| compound | space group | system | method | remark | computed smallest direct gap [eV] | measured |
|---|---|---|---|---|---|---|
| Kr | Pm-3n | - | ωB97X | - | 12.78 | Kr (Fm-3m): band gap = 11.6 eV (exciton series limit in absorption and reflection) |
| FeAl3 | P42/mnm | on the lattice of FeIn3 | r²SCAN+rVV10 | - | 0.867 | - |
| CaInSiH | P3m1 | at the lattice parameters of CaInGeH | HSE06 | - | 1.679 | - |
| NbRuAs | F-43m | - | revPBE0 | - | 3.185 | - |
| SO3 | Pnma | - | HSE06 | doubtful: it relaxed to a cell whose proportions differ from the given one's by over 8% | 2.506 | - |
| B4P3Sb | Amm2 | - | MN15 | - | 2.726 | - |
| Sr4YSc7O16 | Pm | at 8 GPa | r²SCAN+D3(BJ)-ATM | - | 4.047 | - |
| 10H-SiC | P3m1 | (10-10) plane strained biaxially by +1% | LDA | - | 3.118 | unstrained SiC (3C, F-43m): smallest direct gap = 6.0 eV (298 K) |
| SrGeP2O8 | C2/m | -0.5% uniaxial strain along [010] | r²SCAN+D3(BJ)-ATM | - | 5.477 | - |
| ordered In0.5Al0.5Sb | R3m | (0001) plane strained biaxially by -0.75% | r2SCAN | - | 0.877 | - |
| Y2Sc2AlN5 | R3m | - | r²SCANh | - | 2.062 | - |
| SrAgRhH6 | F-43m | - | MS2 | - | 3.611 | - |
| Ca2CdO3 | P-3m1 | at the lattice parameters of Ca2MgO3 | GW (G0W0@r²SCAN) | - | 5.054 | - |
| Na2CaHfTe4 | P2/m | -2.4% biaxial strain in the (001) plane, other dimensions held | MN15-L | - | 0.300 | - |
| Fr5CuO2Po | P4/mmm | +1.5% uniaxial strain along [110] | r²SCAN+rVV10 | - | 0.291 | - |
| ordered Mg0.375Zn0.625S | P3m1 | - | HSE06 | - | 3.528 | - |
| Ba2MgS3 | P-3m1 | at the lattice parameters of Sr2MgS3 | r²SCAN0+SOC | - | 3.906 | - |
| SrCaNCl | R3m | - | BLYP+D3(BJ) | - | 2.205 | - |
| ordered Ga0.75Al0.25N | P3m1 | - | DD-r²SCANH | - | 4.132 | Ga0.75Al0.25N (alloy, P63mc): band gap = 3.95 eV (film, 106 nm, 300 K, spectroscopic ellipsometry) |
| Al3B4N7 | R3m | - | optB88-vdW | - | 4.272 | - |
| AlBP2 | P3m1 | +0.5% uniaxial strain along [1-100] | PBE0-1/3 | - | 3.276 | - |
| Li3PO4 | P-43m | - | LDA | - | 5.815 | Li3PO4 (γ, Pnma): band gap = 8.0 eV (single crystal) |
| Ag2GeSTe2 | Cmc21 | - | SCAN+rVV10 | doubtful: the gap is so narrow that the bands may be crossed or inverted | 0.300 | - |
| CdCN2 | I-42d | at the lattice parameters of ZnCN2 | optB86b-vdW | doubtful: a control may not isolate what it is meant to, or may not be quite as described | 2.395 | - |
| Cd3Zn2S5 | R3m | - | SCAN | - | 1.654 | - |
| Ca6ZrSe8 | Fm-3m | - | PBEsol0 | - | 3.147 | - |
| CaZrO3 | R-3c | - | LDA | - | 3.827 | - |
| Al4NPAs2 | Pm | at the lattice parameters of Ga4NPAs2 | HSE06 | - | 0.387 | - |
| MgCdSe2 | P-4m2 | -0.75% biaxial strain in the (100) plane | HISS | - | 2.738 | - |
| HfPb2GeO8 | Cmm2 | - | GW (G0W0@r²SCAN) | - | 1.228 | - |
| BaZrN2 | P4/nmm | - | sX-LDA | - | 1.734 | smallest direct gap = 1.99 eV (298 K, diffuse reflectance) |
| Be2Si2P3Sb | C2 | - | HSE06 | - | 1.486 | - |